Computed values

formula & symmetry & case & measured & functional & remark & calculated band-gap energy [eV] \\
\hline
MgSnSi2O6 & - & sheet, two layers, parallel, Sn over Si & - & HSE12 & - & 3.77 \\
chromium dioxide & R3m & - & - & MS0 & doubtful: the gap is so narrow that the bands may be crossed or inverted & 0.02 \\
YZn$_{2}$AlGa & Pma2 & 2/2 superlattice & - & DFT-PBEsol & - & 0.00 \\
HfTaCr$_{4}$ & F$\bar{4}$3m & - & - & DFT-HSE06 & - & 0.00 \\
wurtzite-derived Mg$_{2}$PN$_{3}$ & - & - & band gap = 5.3 eV (powder, N K-edge X-ray emission and absorption spectroscopy) & LMBJ & - & 5.35 \\
ordered Ba$_{0.5}$Sr$_{0.5}$At$_{2}$ & P$\bar{3}$m1 & 2/2 superlattice & - & r2SCAN+rVV10 & - & 3.38 \\
ZrO2 & P42/nmc & - & band gap = 5.8 eV (tetragonal) & HLE17 & - & 4.37 \\
LaCuHgAu & Amm2 & 1/1 superlattice & - & WC & - & 0.00 \\
V6GaNi & Pm-3 & 1 + 1 superlattice & - & DFT-PBEsol & - & 0.00 \\
LiCuAl$_{2}$Se$_{2}$S$_{2}$ & C2 & 1/1 superlattice & - & DD-PBE0 & - & 3.40 \\
TiVB$_{2}$ & P2$_{1}$/c & 2/2 superlattice & - & MS1 & - & 0.00 \\
ZnGa$_{2}$Se$_{2}$S$_{2}$ & Cmm2 & 1/1 superlattice & - & DFT-PBEsol & - & 1.29 \\
CaLaSe$_{2}$ & P4/mmm & - & - & HSE12 & - & 0.00 \\
AlSiSb & P3m1 & - & - & DFT-HSE06 & - & 0.68 \\
LaCuZn$_{2}$Si & Imm2 & - & - & DFT-r2SCAN & - & 0.00 \\
ZrTiGe$_{2}$O$_{8}$ & I$\bar{4}$m2 & 1/1 superlattice & - & r2SCAN0 & - & 5.59 \\
WPtRhCo & Pma2 & 2 + 2 superlattice & - & DFT-HSE06 & - & 0.00 \\
Zr$_{2}$CuAsP & P3m1 & 4/4 superlattice & - & DFT-HSE06 & - & 0.00 \\
HfSSe & - & 2D slab, 2L, θ = 180°, Se atop Hf & - & PBE0@PBE & - & 2.29 \\
RbKH$_{2}$S$_{2}$O$_{6}$ & P$\bar{1}$ & 2/2 superlattice & - & DFT-HSE06 & - & 6.42 \\
ordered La$_{2}$Se$_{1.5}$S$_{1.5}$ & Pm & 1/1 superlattice & - & GW (G0W0@r2SCAN) & - & 1.66 \\
Mn$_{2}$FeGa & P4/mmm & - & - & DFT-HSE06 & - & 0.00 \\
YScTi4Co2 & Pm & 1 + 1 superlattice & - & MS-PBEl & - & 0.00 \\
TiWMoCo & Imm2 & - & - & DFT-HSE06 & - & 0.00 \\